Simulation summary

[HSE06] PdRuF6 [R-3]: calculated electronic band gap = 2.31 eV
[HSE06] NaLu2CuSe4 [P2/m]: calculated electronic band gap = 2.09 eV
[HSE06+D3] InSbSe3 [Pnma]: calculated electronic band gap = 1.49 eV [expt.: band gap 0.92 eV (optical measurement)]
[HSE06] Ba3Al4Sb2Si4O22 [P-3]: calculated electronic band gap = 5.19 eV
[r2SCAN+rVV10] Ge9Te2 [P-4m2]: calculated electronic band gap = 0.00 eV
[DD-r2SCANH with spin-orbit coupling] Ac3AlO6 [Cmc21]: calculated electronic band gap = 6.25 eV
[r²SCAN] Sr3Pd15Bi2 [P4/mmm]: calculated electronic band gap = 0.00 eV
[HSE06] Ba4ZrS6 [R-3c]: calculated electronic band gap = 2.81 eV